We ran HSE06 on LuCuAl [P-62m] (remark: doubtful: it includes the strain energy of another functional's geometry) and found that its ΔE_f is -0.48 eV per atom. When monoclinic manganese cobalt bismuth sulfide MnCo2Bi3S6 [C2/m] is calculated with PET-OMat-S (machine-learned potential), the ΔE_f is -0.35 eV per atom. When monoclinic TaSn3S4Se4 [Pm] is calculated with LDA (remark: doubtful: it includes the strain energy of another functional's geometry), the ΔE_f is -0.54 eV per atom. Experimentally, Co2FeGe (Fm-3m) has a formation enthalpy of -46.39 kJ/mol (powder, 298 K, high-temperature direct synthesis calorimetry). When cubic cobalt iron germanide Co2FeGe [Pm-3m] is calculated with PBEsol, the ΔE_f is -0.12 eV per atom. We ran PBEsol on tetragonal GeSiC [I4_1md] and found that its ΔE_f is 0.40 eV per atom. When tetragonal intermetallic MgRu2Sn2 [P4/mbm] is calculated with MACE-MPA-0 (machine-learned potential), the ΔE_f is -0.12 eV per atom. We ran r2SCAN on Sr2Au3Al6 [P-62m] and found that its ΔE_f is -0.56 eV per atom. When In2GaTeSe2 [Cm] is calculated with r2SCAN+D4 (remark: doubtful: it includes the strain energy of another functional's geometry), the ΔE_f is -0.57 eV per atom. When orthorhombic cobalt nickel telluride CoNi2Te2 [Ibam] is calculated with r2SCAN+rVV10, the ΔE_f is -0.04 eV per atom. When orthorhombic Y4BS3 [Cmmm] is calculated with HSE06, the ΔE_f is -1.84 eV per atom. When monoclinic ordered Y2GaSn0.5Ge1.5 [Cm] is calculated with HSE06, the ΔE_f is -0.78 eV per atom. We ran OFR2 on orthorhombic FeCoPd2AsP [I2_12_12_1] (remark: doubtful: it includes the strain energy of another functional's geometry) and found that its ΔE_f is -0.40 eV per atom. We ran rVV10 on a 2D slab of monoclinic tantalum tungsten tin sulfide TaW2SnS8 [Cm] (1 layer) and found that its ΔE_f is -0.64 eV per atom. We ran LDA on TaTi4C5 [I4/m] (remark: doubtful: it includes the strain energy of another functional's geometry) and found that its ΔE_f is -0.98 eV per atom. We ran PET-OMat-S+D3(BJ) (machine-learned potential) on Zr2S3Se [C2/m] and found that its ΔE_f is -1.58 eV per atom. When monoclinic Cd2ZnS2Te [Cm] is calculated with r2SCAN, the ΔE_f is -0.73 eV per atom.